Calculated properties

DFT-r2SCAN predicts that GaN: GaN with 1 O and 3 H added, and 1 Ga and 1 N removed, in charge state +1, structure 4f100c has a ΔE vs. initial structure of -0.87 eV.
Experimentally, LiBiO2 (Ibam) has a volume of 14.51 Å³/atom (diffraction). HSE06+D3 predicts that LiBiO2 (P4/nmm) has a V/N of 13 A^3/atom.
r2SCAN+rVV10 gives cubic antiperovskite Sr3AsN a V/N of 26 A^3/atom.
HSE06+D3 predicts that rhombohedral Sc2CO (R-3m) has an E_form of -2.1 eV per atom.